- EuNi3Cu2 in P6/mmm: the Hubbard-I limit (on PBEsol, with multiplets scaled to measurement) valency of the f-element ion within the Hubbard-I approximation 3, energy cost of promoting an electron from the occupied bands into the f states within Hubbard-I 0.3 eV
- DyLuS3 in R32: the Hubbard-I limit (on PBEsol, with multiplets scaled to measurement) valency of the f-element ion within the Hubbard-I approximation 3, energy cost of promoting an electron from the occupied bands into the f states within Hubbard-I 3.7 eV
- EuSeO3 in P-1: the Hubbard-I limit (on PBEsol, with multiplets scaled to measurement) valency of the f-element ion within the Hubbard-I approximation 2
- EuB2O3F2 in P31m: the Hubbard-I limit (on PBEsol, with multiplets scaled to measurement) valency of the f-element ion within the Hubbard-I approximation 2
- Sm3Hg5 in Cmcm: the Hubbard-I limit (on PBEsol, with multiplets scaled to measurement) valency of the f-element ion within the Hubbard-I approximation 3, energy cost of promoting an electron from the occupied bands into the f states within Hubbard-I 0.6 eV
- SmZn2Ge2 in I4/mmm: the Hubbard-I limit (on PBEsol, with multiplets scaled to measurement) valency of the f-element ion within the Hubbard-I approximation 3, energy cost of promoting an electron from the occupied bands into the f states within Hubbard-I 0.6 eV
- PrSeS in P21/c: the Hubbard-I limit (on PBEsol, with multiplets scaled to measurement) valency of the f-element ion within the Hubbard-I approximation 3, energy cost of promoting an electron from the occupied bands into the f states within Hubbard-I 3.5 eV
- SmPd6In in I4/mmm: the Hubbard-I limit (on PBEsol, with multiplets scaled to measurement) valency of the f-element ion within the Hubbard-I approximation 3, energy cost of promoting an electron from the occupied bands into the f states within Hubbard-I 2.0 eV
- UBC (uranium borocarbide) in Cmcm: the Hubbard-I limit (on PBEsol, with multiplets scaled as the lanthanides' are) valency of the f-element ion within the Hubbard-I approximation 4, energy cost of promoting an electron from the occupied bands into the f states within Hubbard-I 1.1 eV
- LaEu2Pd4As4 in Pmmm: the Hubbard-I limit (on PBEsol, with multiplets scaled to measurement) valency of the f-element ion within the Hubbard-I approximation 2
- Ba2EuO3 in Cmcm: the Hubbard-I limit (on PBEsol, with multiplets scaled to measurement) valency of the f-element ion within the Hubbard-I approximation 2
- Ce3Mn2N6 in I4/mmm: the Hubbard-I limit (on PBEsol, with multiplets scaled to measurement) valency of the f-element ion within the Hubbard-I approximation 3, energy cost of promoting an electron from the occupied bands into the f states within Hubbard-I 5.5 eV